We ran GLLB-SC on ScInS3 (P21/m) (-0.75% uniaxial strain along [010]) and found that its theoretical bandgap energy is 3.33 eV.

When M-type lutetium tantalate is calculated with HSE06, the theoretical bandgap energy is 5.75 eV.

When Ta2AlC (R3m) (on the lattice of V2AlC) is calculated with WC, the theoretical bandgap energy is 0.00 eV. In the lab, unstrained Ta2AlC (211 MAX phase, P63/mmc) shows a band gap of 0 eV (a metal, no gap).

We ran HSE06 on zinc-blende gallium antimonide (F-43m) and found that its theoretical bandgap energy is 0.72 eV. Measurements on GaSb (F-43m) find a band gap of 0.8 eV (80 K, optical absorption edge).

We ran TASK on CuSc3P2Te2 (P-4m2) and found that its theoretical bandgap energy is 0.86 eV.

We ran LDA on YScB4 (P6/mmm) and found that its theoretical bandgap energy is 0.00 eV.

We ran r2SCAN on Ti5Mo (P-1) and found that its theoretical bandgap energy is 0.00 eV.

We ran HSE06 on MgZr3N (Pmmm) (-3.6% uniaxial deformation along [100]) and found that its theoretical bandgap energy is 0.00 eV.